Computed values

L10 NiCu (No. 123) (-2.4% biaxial strain in the (001) plane) was studied in DFT-PBEsol, where its average Fermi velocity equals 3.143 10⁵ m/s, its strain energy E_s equals 8.748 meV/atom and its mean in-plane stress σ_∥ (positive = tensile) equals -5.885 GPa.
Within DFT (LDA), KTlCr₂F₆ (No. 225) (+1% biaxial strain in the (001) plane) is found to have a max. atomic spin moment m_s of 3.144 μ_B.
Within DFT-PBEsol, a nanosheet of TiSSe is found to have an average nearest-neighbor distance ⟨d_NN⟩ of 2.461 Å, a thickness d from the bottommost to the topmost atom of 3.113 Å, a lattice constant a of 3.360 Å and a Ti-site bond length averaged over the 6 nearest neighbours of 2.490 Å.
TiSe2 (P42/nmc) (at 4 GPa) was studied in PET-MAD-S 1.6 (machine-learned potential), where its atomic volume equals 20.8 Å³/atom. In the lab, TiSe2 (P-3m1) at ambient pressure shows a volume of 21.80 Å³/atom (diffraction).